(100)-oriented tetragonal AuBr6Cs2Mn surface in I4/mmm, t_film = 3.9 Å by PET-OMat-S (machine-learned potential) -> surface energy per unit area 0.06 J m-2
LaRuSn in C2/m, (001) surface, 9.9 Å film by GGA-PBEsol -> surface energy per unit area 0.87 J m-2
Ga8Te3Se5 in Cm, neutral Cu interstitial, 32-atom cell by HSE06+D3(BJ) -> theoretical maximum bandgap in the neighbourhood of the Fermi energy 1.099 eV, theoretical gap between the highest occupied and lowest unoccupied levels 0.000 eV
(100)-oriented tetragonal Ag2CuSe4Sn surface in I-4, t_film = 11.7 Å by GAM -> electron affinity 4.95 eV
(11-20)-oriented trigonal AuCo2Cu3Sn6 surface in P312, t_film = 10.6 Å by rMS-RPBEl -> near-Fermi-level density of states (DOS, window half-width ≈ 0.2 eV) 0.640 states/eV per atom
tetragonal Pd2TiZn3 in P4mm by PBEsol+DMFT -> largest lasting magnetic moment of any d shell in the paramagnetic regime 0.517 Bohr magnetons, maximum instantaneous local moment of a d shell 1.771 Bohr magnetons
(10-10)-oriented trigonal AgAu2SrZn2 surface in P-3m1, t_film = 11.6 Å by optB88-vdW -> surface energy per unit area 1.24 J m-2
(10-10)-oriented hexagonal BaInPd surface in P-62m, t_film = 6.7 Å by r²SCAN -> theoretical Eg 0.00 eV
triclinic Mo4SSe3Te4 in P1, S_Mo⁰ (next to 2 S, 2 Se and 2 Te), 24 atoms per supercell, pure elements as reference by PET-MAD-S 1.6 (machine-learned potential) (remark: doubtful: it includes the strain energy of another functional's geometry) -> formation energy 4.38 eV
trigermanium tetranitride, (0001)-oriented film, ~8 Å thick, outermost N replaced by P by HSE06 -> theoretical direct band gap 2.171 eV
(101)-oriented tetragonal Rb4SSe surface in P4/mmm, t_film = 18.0 Å by MS0 (remark: doubtful: it includes the strain energy of another functional's geometry) -> surface energy per unit area 0.16 J m-2
orthorhombic MgZr3 in Pmmn, Mg_i⁰, 32-site supercell by HSE06 -> near-Fermi-level density of states (DOS, window half-width ≈ 0.4 eV) 0.719 states/eV per atom
(101)-oriented tetragonal AsFLaRh surface in P4/nmm, t_film = 3.6 Å by r²SCAN -> mean NN distance 2.378 Å, film thickness measured between the outermost atomic centers 3.577 Å, minimum nearest-neighbour distance 2.353 Å
Zr4CoPt in I422, (100) surface, 6.5 Å film by r²SCAN -> near-Fermi-level density of states (DOS, window half-width ≈ 0.2 eV) 1.156 states/eV per atom
hexagonal RhSnU in P-62m by HSE06 -> near-Fermi-level density of states (DOS, window half-width ≈ 0.4 eV) 0.282 states/eV per atom, spin polarization around the Fermi energy 30.91 %, largest local magnetic moment (spin contribution) 1.991 Bohr magnetons [lab value: ordered moment = 2.1 μB (for U, by neutron scattering)]
rhombohedral IrLu6O12 in R-3 by HSE06 -> net magnetic moment μ 0.16 μ_B/atom
γ′-gallium monoselenide, 2D slab, 3L by rev-vdW-DF2 -> valence band maximum below the vacuum level 5.47 eV [lab value: GaSe (phase not stated): ionisation energy = 5.4 eV]
orthorhombic Pt5RhTa6 in Immm by PET-OMat-S (machine-learned potential) -> lowest ω_opt(Γ) (< 0 if imaginary) 87.54 cm-1
(100)-oriented tetragonal AlAu2Ti5 surface in I4/mmm, t_film = 10.0 Å by optB88-vdW -> near-Fermi-level density of states (DOS, window half-width ≈ 0.2 eV) 1.235 states/eV per atom
tetragonal thallium gallium selenide in I4/mcm by GGA-PBEsol -> volume 25.2 Å3/atom [lab value: volume = 26.01 Å³/atom (diffraction)]
triclinic Ba2LaO6Ru in P-1, Na_Ba, 1 of 6 replaced by GGA-PBEsol (remark: not the ground state; doubtful: the cell isn't fully relaxed) -> total spin magnetic moment of the cell 2.743 Bohr magnetons, largest local magnetic moment (spin contribution) 1.415 Bohr magnetons
HfPt3S8 in C2/m, sheet, 1 layer by TASK -> valence band maximum below the vacuum level 6.54 eV
(100)-oriented marcasite-type nickel diselenide surface, t_film = 4.8 Å by r²SCAN -> near-Fermi-level density of states (DOS, window half-width ≈ 0.2 eV) 0.913 states/eV per atom
hexagonal As2CuZr6 in P-62m by GGA-PBEsol -> volume 19.1 Å3/atom
Zr5SnSb2 in C2/c, neutral Zr vacancy (site 1 of 3), 32-atom cell, from the pure elements by r²SCAN -> formation energy 1.71 eV
tetragonal barium molybdate(VI), Fe_Mo, 1 of 4 replaced by rMS-RPBEl -> total spin magnetic moment of the cell 1.999 Bohr magnetons, largest local magnetic moment (spin contribution) 1.205 Bohr magnetons
trigonal Ge2PV6 in P31m, Vac_V⁰ (13-fold site), 27 atoms per supercell, pure elements as reference by GGA-PBEsol -> formation energy 2.37 eV
triclinic S7Sn2TeW2 in P1 by rVV10 -> near-Fermi-level density of states (DOS, window half-width ≈ 0.4 eV) 0.385 states/eV per atom, G_VRH 13.00 GPa, VRH Young's modulus 34.26 GPa, maximum zone-centre phonon frequency ω_max of the modelled cell 362.4 cm-1, mixing energy relative to WSnTe4 and WSnS4 in the Cm structure -6.041 meV/atom, Poisson's ratio (Hill) 0.318
Pb2CdSe2Te in P-3m1, neutral Cd vacancy, 24-atom cell, from the pure elements by BEEF-vdW -> formation energy 1.95 eV
triclinic AsBi2La6Te3 in P-1 by r²SCAN -> cell parameter a 4.583 Å, lattice constant b 9.235 Å, unit-cell parameter c 10.29 Å
TaB in Cmcm, Nb substituting for Ta, 25% Nb by LDA -> near-Fermi-level density of states (DOS, window half-width ≈ 0.4 eV) 0.228 states/eV per atom
(11-20)-oriented trigonal Hf3P4Ti surface in P3m1, t_film = 5.4 Å by GGA-PBEsol -> theoretical Eg 0.00 eV